Simulation summary

1. Ruddlesden-Popper Sr2SnO4 (I4/mmm): rigid-ion Morse (force field) (remark: without LO-TO splitting) highest Γ-point phonon frequency 752 cm⁻¹
2. Ge₃SSe₂ (I4/mmm): optB88-vdW (remark: doubtful: the gap is so narrow that the bands may be inverted) harmonic average of the effective mass of holes over crystal directions 0.057 m₀
3. ScBN₂ (P3m1): PET-OMAD-S (machine-learned potential) lowest Γ-point phonon frequency excluding acoustic modes (imaginary reported as negative) 104.0 cm⁻¹
4. Al2AsP (P-4m2), +1.5% uniaxial strain along [001]: GFN1-xTB (tight binding) V/N 21.5 Å^3/atom
5. As₂Pb₂O₇ (Fd3̄m): SevenNet-0 (machine-learned potential) (remark: without LO-TO splitting) highest Γ-point phonon frequency 481 cm⁻¹
6. zinc tin oxide (ZnSnO₃) (P2/c), -3% biaxial strain in (001), no Poisson relaxation: DFT (PBE) mean nearest-neighbor separation 2.004 Å, shortest bond length from Zn to its first coordination sphere 1.968 Å, longest Zn bond length in the first coordination shell 2.361 Å
7. CuInSe2 (P-4m2), -2% biaxial strain in the (001) plane: WC V/N 23.8 Å^3/atom; vs observed: unstrained CuInSe2 (I-42d): volume 24.26 Å³/atom (diffraction)
8. magnesium zinc oxide (MgZnO₂) (Cm), (010) biaxial strain, ε = -1%: MACE-MPA-0 (machine-learned potential) energy relative to the unstrained structure 1.317 meV/atom, ⟨σ∥⟩ (tension positive) -1.697 GPa
9. HfAgSn intermetallic (P6̄2m): DFT (r2SCAN) ΔEf -0.08 eV/atom
10. Fe₃CoMn₃ intermetallic (Cm), (100) biaxial strain, ε = -0.5%: DFT (LDA) (remark: doubtful) calculated band gap Eg 0.00 eV
11. yttrium aluminum selenide (YAlSe₃) (R3̄c): PET-OMat-S+D3(BJ) (machine-learned potential) ΔEf -1.22 eV/atom
12. tin zinc sulfide (SnZnS₂), freestanding sheet: PBE0@PBE (remark: doubtful) E_vac − E_CBM 4.09 eV
13. vanadium gallium silicide (V₆GaSi) (Pm3̄): LAK V/N 13.6 Å^3/atom
14. LaTeF (P4/nmm): PET-MAD-S 1.6 (machine-learned potential) ΔEf -3.07 eV/atom
15. PtCuIr intermetallic (F4̄3m): PET-OMat-S (machine-learned potential) Hill-averaged shear modulus GH 26.39 GPa, Young's modulus (Voigt–Reuss–Hill average) 75.70 GPa, c11 239.7 GPa, c12 168.1 GPa, c44 21.48 GPa, isotropic Poisson ratio (VRH) 0.434
16. GaAlYLaO₆ (R3), (0001) biaxial strain, ε = -3%: DFT (r2SCAN) electron effective mass 2.70 m₀